PET-OMAD-S+D3(BJ) (machine-learned potential) gives monoclinic CuHg2GaTe3S in Cm, No. 8 ((001) biaxial strain, ε = +2.4%) a cell volume per atom of 27.4 Å^3/atom.
DFT-HSE06 gives monoclinic WNbGeSi3 in Cm, No. 8 a cell volume per atom of 14.3 Å^3/atom.
GFN1-xTB (tight binding) gives trigonal ordered Ge0.25Si0.75 in P3m1, No. 156 ((0001) biaxial strain, ε = +2.4%) a cell volume per atom of 23.4 Å^3/atom.
SevenNet-0 (machine-learned potential) gives orthorhombic Ge6SSe3Te2 in Pmm2, No. 25 a cell volume per atom of 25.7 Å^3/atom.
rigid-ion Morse (force field) gives orthorhombic Ba2MgO3 in Immm, No. 71 a cell volume per atom of 16.8 Å^3/atom.
Hartree-Fock predicts that K2Na2OSe in P4mm has a cell volume per atom of 23.7 Å^3/atom.
PET-MAD-S 1.6 (machine-learned potential) gives cubic K3WS4 in I-43m, No. 217 a cell volume per atom of 28.9 Å^3/atom.
r2SCAN+SOC predicts that trigonal MoTaC2 in P3m1, No. 156 has a cell volume per atom of 12.6 Å^3/atom.
r2SCANh predicts that tetragonal TlAgSe in P4/nmm, No. 129 has a cell volume per atom of 25.9 Å^3/atom. As measured, TlAgSe (Pnma) has a volume of 25.11 Å³/atom (diffraction).
MACE-MPA-0 (machine-learned potential) predicts that tetragonal Rh4Ni in I4/m, No. 87 (at a pressure of 5 GPa) has a cell volume per atom of 13.4 Å^3/atom.
r2SCAN+D3(BJ)-ATM predicts that tetragonal ordered Cd2Sn0.5Si0.5O4 in I-4, No. 82 has a cell volume per atom of 14.5 Å^3/atom.
rVV10 predicts that rhombohedral LaF2I in R-3m, No. 166 has a cell volume per atom of 22.5 Å^3/atom.
DFT-r2SCAN gives RaAuSeF in P4/nmm (-0.5% biaxial strain in the (110) plane) a cell volume per atom of 23.4 Å^3/atom.
DFT-r2SCAN predicts that rhombohedral ordered In0.8Ga0.2P0.4Sb0.6 in R3m, No. 160 has a cell volume per atom of 30.0 Å^3/atom.
DFT-HSE06 gives monoclinic PdCu2 in C2/m, No. 12 a cell volume per atom of 13.1 Å^3/atom.
SCAN+rVV10 gives trigonal Sr2PbS3 in P-3m1, No. 164 a cell volume per atom of 27.0 Å^3/atom.